PbTa3 [I-42m, #121], -1.5% biaxial strain in the (110) plane | r2SCAN | unit-cell edge length a 10.58 Å | unit-cell parameter c 5.615 Å | mass per unit volume 15.85 g cm⁻³ | mean distance to the closest neighbouring atom 2.764 Å | smallest first-neighbour distance of tantalum 2.655 Å | maximum distance from Ta to its first-shell neighbors 3.074 Å
Bi6O8Se [R-3, #148] | r2SCAN | mass per unit volume 8.320 g cm⁻³ | mean distance to the closest neighbouring atom 2.196 Å | unit-cell edge length a 6.888 Å | unit-cell parameter c 21.29 Å | ⟨d_NN⟩ (Se site, 12-fold coordination) 3.275 Å
As2MgSn2 [Cmc21, #36] | PET-OMat-S+D3(BJ) (machine-learned potential) | atomic volume 23.9 A^3/atom
Ga3In2NSb4 [R3m, #160] | r2SCAN | enthalpy of formation 0.07 eV atom⁻¹
C6H4ClN3 [P-1], at 1.5 GPa | PET-OMAD-S+D3(BJ) (machine-learned potential) | atomic volume 9.3 A^3/atom; vs observed: C6H4ClN3 (P-1) at ambient pressure: volume 10.63 Å³/atom (100 K, diffraction)
CGaMo2 [P-6m2, #187], +2.25% shear strain between [1-100] and [11-20] | LAK (remark: doubtful: the average over energy may be far from the value at the Fermi level itself, and can even change the other way) | DOS within ~0.2 eV of E_F 0.546 states/eV per atom
CrN4RuV2 [P3m1, #156], -1.2% uniaxial strain along [1-100] | PBEsol | DOS within ~0.2 eV of E_F 0.595 states/eV per atom | total energy per atom referenced to zero strain 2.005 meV atom⁻¹ | tension-positive uniaxial stress -6.222 GPa
CrSb2Zr6 [P-62m, #189] | PET-OMat-S (machine-learned potential) (remark: without LO-TO splitting) | highest phonon wavenumber at q = 0 (without LO–TO splitting) 221 1/cm
AlAsIn2P2 [Cm, #8] | PBEsol | atomic volume 24.4 A^3/atom
C2H6N10O2 [P-1, #2], +2% biaxial strain in the (001) plane, other dimensions held | r2SCAN+D3(BJ) (remark: doubtful) | electron effective mass m* 4.45 m₀
AuBr6Se2 [P-1, #2] | r2SCAN+D3(BJ) | unit-cell edge length a 4.304 Å | unit-cell parameter b 7.650 Å | unit-cell parameter c 8.802 Å | mass per unit volume 4.974 g cm⁻³ | mean distance to the closest neighbouring atom 2.404 Å | smallest first-neighbour distance of bromine 2.335 Å
AsMgP [C222, #21], +2.25% shear strain between [001] and [010] | HSE06 | calculated bandgap 1.75 eV
Cd4Se5TeZn2 [P3m1, #156] | PET-MAD-S 1.6 (machine-learned potential) | elastic modulus C44 14.99 GPa | Poisson's ratio (Hill) 0.338 | speed of sound (longitudinal, polycrystalline) 3.618 km/s | shear sound speed (polycrystalline) 1.791 km/s | Debye temperature from elastic constants 197.7 K
Al4AsN2Sb [Pmm2, #25], -2% biaxial strain in the (100) plane | HSE06 | calculated bandgap 0.00 eV
Pd3GeSe5 [R3] | LDA (remark: doubtful: it includes the strain energy of another functional's geometry) | enthalpy of formation -0.28 eV atom⁻¹
V11Co [Immm], +1.2% uniaxial strain along [001] | HISS | calculated bandgap 0.00 eV